{"formula": "Ga₂TeSe", "sg": "No. 8", "xc": "HSE06@PBE", "calculated E_gap [eV]": 1.20, "experiment": "GaTe0.5Se0.5 (alloy, monoclinic, C2/m): band gap 1.8 eV (nanostructure, photoluminescence)"}
{"formula": "RuMoP", "sg": "No. 189", "case": "(101̄0) face, 10.5 Å film", "xc": "r²SCAN+rVV10", "calculated E_gap [eV]": 0.00, "experiment": "bulk RuMoP (Pnma): band gap 0 eV (a metal, no gap)"}
{"formula": "ilmenite CdSnO3", "sg": "R-3", "case": "(11-20) surface, 8.2 Å film", "xc": "AM05", "calculated E_gap [eV]": 1.23, "experiment": "bulk CdSnO3 (ilmenite, R-3): band gap 3.07 eV"}
{"formula": "orthorhombic zinc monoantimonide", "xc": "LAK", "calculated E_gap [eV]": 0.52, "experiment": "band gap 0.56 eV (298 K, from conductivity slope or optical absorption edge, not stated which)"}
{"formula": "SnGeSb₄Te₈", "sg": "No. 12", "xc": "GLLB-SC", "calculated E_gap [eV]": 0.35}
{"formula": "gamma-gallium(II) selenide", "xc": "PBE0@PBE", "calculated E_gap [eV]": 2.31, "experiment": "band gap 2.0 eV"}
{"formula": "hexagonal nickel monosulfide", "case": "(112̄0) face, 6.8 Å film", "xc": "r2SCAN meta-GGA", "calculated E_gap [eV]": 0.00, "experiment": "bulk NiS (hexagonal NiAs-type, low-temperature phase, P63/mmc): band gap 0.15 eV (single crystal, optical reflectivity)"}
{"formula": "TiSiC₂", "sg": "No. 160", "case": "(112̄0) face, 4.8 Å film", "xc": "DFT (PBE)", "remark": "doubtful: the gap is so narrow that the bands may be crossed or inverted", "calculated E_gap [eV]": 0.09}
{"formula": "SnPbTe₂", "sg": "No. 166", "xc": "DFT (PBEsol)", "calculated E_gap [eV]": 0.24}
{"formula": "KI", "case": "(001) film, about 11 Å thick, with Rb for the outermost K", "xc": "HSE06@PBE", "calculated E_gap [eV]": 4.80}
{"formula": "scheelite-type zirconium germanate", "case": "(001) face, 5.3 Å film", "xc": "DFT (PBEsol)", "calculated E_gap [eV]": 3.68}
{"formula": "Pb₂Si₄C₅Ge", "sg": "No. 8", "xc": "PBE+D3(BJ)", "calculated E_gap [eV]": 0.00}
{"formula": "η-Hf₃N₂", "case": "(112̄0) face, 6.4 Å film", "xc": "r2SCAN meta-GGA", "calculated E_gap [eV]": 0.00}
{"formula": "VTiHf₂O₈", "sg": "No. 8", "xc": "DFT (PBE)", "calculated E_gap [eV]": 0.52}
{"formula": "In₂SeS", "sg": "No. 160", "xc": "PBE+D3(BJ)", "calculated E_gap [eV]": 0.55}
{"formula": "ScSbSeTe2", "sg": "R3m", "case": "sheet, 1 layer", "xc": "HSEsol", "calculated E_gap [eV]": 1.49}